According to r²SCAN, monoclinic InAlPSb (P21/m) has a formation energy of -0.15 eV per atom. According to PBEsol, Sn2CGe (Fmm2) has a calculated band gap of 0.00 eV. According to HSE06, trigonal InGa2PBi2 (P3m1) (remark: doubtful: it includes the strain energy of another functional's geometry) has a formation energy of -0.04 eV per atom. At the PBEsol level, orthorhombic ZnVAlO4 (Imma) shows a density of states within about 0.4 eV of the Fermi level of 0.343 states/eV per atom, a spin polarisation near the Fermi level of 98.17 %, a shear modulus (Hill average) of 83.68 GPa, a Young's modulus (Hill average) of 220.0 GPa, a largest spin moment on one atom of 1.569 μB and a Poisson's ratio (Hill average) of 0.314. At the r²SCAN level, triclinic ZnTlAlSe3Te (P1) shows a formation energy of -0.62 eV per atom. At the r²SCAN level, CaAgCuSi2 (I-4m2) (at 1.5 GPa) (remark: without LO-TO splitting) shows a highest zone-center phonon frequency of 448 cm⁻¹. At the r²SCAN level, monoclinic Sr2ZrTiO6 (Pm) shows a hole mass (harmonic mean over directions) of 3.047 m_e, a highest zone-centre vibration of the computed cell of 833.8 cm⁻¹ and an energy of mixing from SrTiO3 and SrZrO3 in the P21/m structure of 8.553 meV/atom. At the HSE06 level, calcite-type ScBO3 (R-3c) shows a calculated band gap of 6.29 eV. According to LDA, trigonal Sr2CaO3 (P-3m1) (remark: doubtful: it includes the strain energy of another functional's geometry) has a formation energy of -3.11 eV per atom. At the PET-MAD-S 1.6 (machine-learned potential) level, trigonal La3Mg2Ga (P-3m1) shows a bulk modulus of 37 GPa. At the PET-OMat-S (machine-learned potential) level, orthorhombic Mo2Sn3Pb (Fmm2) shows a lowest optical phonon at the zone centre (negative if imaginary) of 91.69 cm⁻¹. According to PBEsol, rhombohedral Nb2W5 (R-3m) has a bulk modulus of 282 GPa. At the PBEsol level, WC-type NbN (P-6m2) (+4.5% shear strain between [11-20] and [1-100]) (remark: without LO-TO splitting) shows a highest zone-center phonon frequency of 546 cm⁻¹. At the HSE06 level, β-Y2Si2O7 (+0.75% biaxial strain in the (100) plane) shows a calculated band gap of 6.59 eV. At the r²SCAN level, tetragonal AuCu5Ga2 (I4/mmm) shows a resistivity at 300 K of 7.0 μΩ cm. At the PBEsol level, RuAs4 (P-1) shows a mean electron effective mass of 0.39 electron masses. According to r2SCAN+rVV10, monoclinic K2Cd2OSe2 (C2/m) (-1.5% biaxial strain in the (010) plane) has a volume of 24.1 Å³ per atom. According to LDA, orthorhombic Si6C3Sn2Ge (Fmm2) has a volume of 17.2 Å³ per atom. According to PBE0, orthorhombic Ca4OS3 (Pmn21) has a calculated band gap of 4.58 eV. At the PBEsol level, tetragonal ScHf4 (I4/m) shows a volume of 21.7 Å³ per atom. At the r²SCAN level, tetragonal FeCo2AlC (P4/mmm) (+2% biaxial strain in the (100) plane) shows a lattice constant c of 3.799 Å, a density of 6.519 g/cm³, a mean distance to the nearest neighbour of 2.039 Å, a shortest distance from Co to its first shell of neighbours of 1.859 Å, a longest distance from Co to its first shell of neighbours of 1.917 Å and a strain normal to the (100) plane of -1.075 %. According to r2SCAN+D3(BJ)-ATM, PtPdSe4 (C2/m) (+0.75% biaxial strain in the (100) plane) has a calculated band gap of 0.00 eV. At the PBEsol level, Mg2BiN (R-3m) (remark: without LO-TO splitting) shows a highest zone-center phonon frequency of 451 cm⁻¹. According to r2SCAN+D3(BJ), SnZr3SeTe7 (Pm) has a density of states within about 0.4 eV of the Fermi level of 0.253 states/eV per atom. At the r²SCAN level, Sr6AsP3 (Cm) (remark: doubtful: it relaxed to a cell whose proportions differ from the given one's by over 8%) shows a hole mass (harmonic mean over directions) of 0.655 m_e, a highest zone-centre vibration of the computed cell of 246.3 cm⁻¹ and an energy of mixing from Sr3P2 and Sr3As2 in the P-3m1 structure of 1.285 meV/atom. According to EAM (force field), monoclinic Ag3PdNi (P2/m) (at 4 GPa) has a lowest optical phonon at the zone centre (negative if imaginary) of 51.05 cm⁻¹. At the PBEsol level, rhombohedral AuIn2Cu2Sb (R-3m) shows a lowest optical phonon at the zone centre (negative if imaginary) of 62.98 cm⁻¹. At the r²SCAN level, monoclinic AgAl3 (C2/c) (on the lattice of CuAl3) shows a resistivity at 300 K of 5.6 μΩ cm. According to HSE06, ScBiSe (I4/mmm) (remark: doubtful: the k-mesh, or the interpolation on it, may be too coarse) has a density of states within about 0.2 eV of the Fermi level of 0.050 states/eV per atom. At the HSE06 level, orthorhombic Ti2NbRuAl4 (Pmmm) shows a density of states within about 0.2 eV of the Fermi level of 0.452 states/eV per atom. At the HSE06 level, rhombohedral Nb2Mn3Sn (R-3m) (remark: doubtful) shows a lowest optical phonon at the zone centre (negative if imaginary) of -59.52 cm⁻¹. According to r2SCAN+SOC, hcp Ni (+3% shear strain between [1-100] and [11-20]) has a density of states within about 0.2 eV of the Fermi level of 1.518 states/eV per atom, a largest spin moment on one atom of 0.696 μB and a largest orbital moment on one atom, in size of 0.049 μB. In the lab, unstrained Ni (Fm-3m) shows an ordered moment of 0.62 μB (for Ni, neutron scattering).